Calculated properties

crystal; symmetry; system; functional; calculated Eg (direct) [eV]; experiment
YAl₃C₃; No. 194; -; hybrid DFT (HSE06); 1.724; -
GeSi₄; No. 160; -; hybrid DFT (HSE06); 1.982; -
LaYTe₃; No. 156; -; GW (G0W0@PBE); 1.524; -
Pb₃HfZr₂O₉; No. 156; -; DFT (LDA); 2.956; -
Mg₃Al₂N₄; No. 15; under biaxial strain of -2.25% in the (010) plane, other dimensions fixed; DFT-PBEsol; 3.071; -
aluminum tantalate; No. 115; -; GW (G0W0@PBE); 4.548; -
zinc-blende ZnO; -; +1.6% strain along [111], no Poisson relaxation; PBE+D3(BJ); 0.612; unstrained ZnO (zinc blende, F-43m): band gap = 3.27 eV
Al2O3; Pnnm; at 8 GPa; DFT-PBEsol; 3.570; Al2O3 (α (sapphire), R-3c) at ambient pressure: band gap = 8.8 eV
BO₂N; -; sheet; DFT-PBEsol; 0.249; -
BaCa₂Ti₃O₉; No. 65; pressurized to 4.5 GPa; DFT (LDA); 2.042; -
InBNP; No. 187; -; GW (G0W0@PBE); 1.148; -
altaite (lead telluride); -; uniaxially strained by -1.2% along [001]; DFT (LDA); 0.527; unstrained PbTe (rocksalt, Fm-3m): smallest direct gap = 0.32 eV (300 K, direct)
arsenic trioxide; No. 164; -; AM05; 1.612; As2O3 (monoclinic, P21/c): band gap = 4.0 eV
Ge₄SSe₃; No. 6; uniaxially strained by -1% along [010]; r2SCAN+rVV10; 1.113; -
SnSiGe₂; No. 122; ε_biax = -2% in the (001) plane; DFT-PBEsol; 0.535; -
cubic BaTiO3; Pm-3m; +1.6% biaxial strain in the (001) plane, other dimensions held; r2SCANh; 2.980; unstrained BaTiO3 (Pm-3m): band gap = 3.41 eV (thermal gap from high-temperature equilibrium conductivity (above 600 C), conductivity minimum vs PO2)
antifluorite lithium telluride; -; pressurized to 4 GPa; HSE06@PBE; 4.565; -
barium titanium sulfide; No. 194; -; HSE03; 0.161; band gap = 0.27 eV (lowest infrared absorption edge)
thallium iodide; No. 225; -; hybrid DFT (HSE06); 2.654; TlI (Cmcm): band gap = 2.87 eV (single crystal, 2 K, polarised reflectance)
cubic perovskite lead metastannate; -; -; DFT-PBE; 2.184; PbSnO3 (Fd-3m): band gap = 2.8 eV (powder, UV-vis diffuse reflectance)
SnGeSiN4; P21/m; -2% biaxial strain in the (001) plane; HSE06@PBE; 3.361; -
CSi3O8; C2; -; DFT-PBEsol; 5.814; -
akimotoite (MgSiO3); R-3; -1.5% biaxial strain in the (0001) plane; DFT (r2SCAN); 7.549; unstrained MgSiO3 (enstatite, Pbca): band gap = 8.8 eV (300 K, normal-incidence specular reflectance)
In₃GaTe₄; No. 156; -; HSE06@PBE; 0.696; -
MgZn₄O₅; No. 82; -; HSE06@PBE; 2.957; Zn0.8Mg0.2O (alloy, Fm-3m): smallest direct gap = 4.73 eV (film, abstract says band gap)
rock-salt LiCl; Fm-3m; -; PBE0; 8.737; band gap = 9.4 eV (NaCl structure)
InGa2AlAs4; Cm; on the lattice of InGa2AlP4; HSE06@PBE; 1.802; -
titanium dioxide; No. 137; pressurized to 10 GPa; DFT-PBEsol; 2.412; TiO2 (anatase, I41/amd) at ambient pressure: smallest direct gap = 3.98 eV (experiment quoted from earlier work)
InGa₂Al₂As₅; No. 8; ε_biax = -1% in the (001) plane; HSE06@PBE; 1.554; -
GaB₇N₈; No. 44; pressurized to 1.5 GPa; B3LYP; 3.466; -
lisitsynite (KBSi₂O₆); -; uniaxially strained by +3% along [001]; DFT-PBEsol; 5.360; -
Cd4Hg2STe5; P3m1; -; hybrid DFT (HSE06); 0.261; -